First-principles data

[SCAN0] RbZnCrF6 in No. 149: net spin moment = 0.33 Bohr magnetons per atom
[DFT (PBE)] LaCoAl2 in Cmcm: net spin moment = 0.00 Bohr magnetons per atom
[DFT (PBEsol)] Mg2Mn2S3Te in R3m, on the lattice of Mg2Hg2S3Te: net spin moment = 1.25 Bohr magnetons per atom
[PBEsol+SOC] Rh3Co in No. 221, uniaxial [110] strain of -1.5%: net spin moment = 0.66 Bohr magnetons per atom
[r2SCAN meta-GGA] Rh4CoSi2 in No. 166, ↑↑↓: net spin moment = 0.12 Bohr magnetons per atom
[SOGGA11] GdSbSO2 in No. 8: net spin moment = 1.40 Bohr magnetons per atom
[HSE06 hybrid DFT] Mn2BiSb3 in No. 42: net spin moment = 1.25 Bohr magnetons per atom
[PBEsol+SOC] NiAgF4 in No. 12, constrained to the PdAgF4 lattice: net spin moment = 0.17 Bohr magnetons per atom
[rVV10+SOC] NdHI2 in No. 160 (remark: not the ground state): net spin moment = 0.74 Bohr magnetons per atom
[rMS-RPBEl] L12 Ni3Fe, (111) biaxial strain, ε = +4.5%: net spin moment = 1.30 Bohr magnetons per atom [observed: unstrained Ni3Fe (Pm-3m): saturation moment per atom 1.183 μB (magnetic induction)]
[DFT (PBEsol)] Eu2MnH6 in P-3m1, on the lattice of Eu2MgH6: net spin moment = 1.63 Bohr magnetons per atom
[DFT-LDA] Mn3Si in P63/mmc, spins parallel: net spin moment = 0.50 Bohr magnetons per atom
[r2SCAN meta-GGA] Ni3In2 in No. 164, constrained to the Au3In2 lattice: net spin moment = 0.25 Bohr magnetons per atom
[r2SCAN meta-GGA] TbRu2CP in Cmcm: net spin moment = 1.21 Bohr magnetons per atom
[HSE12s] MnNiTe2O8 in No. 164 (remark: doubtful: the run may have ended in a false, metastable or unconverged electronic or spin state): net spin moment = 0.25 Bohr magnetons per atom
[r2SCAN meta-GGA] DyCu2Ga2 in No. 139: net spin moment = 1.01 Bohr magnetons per atom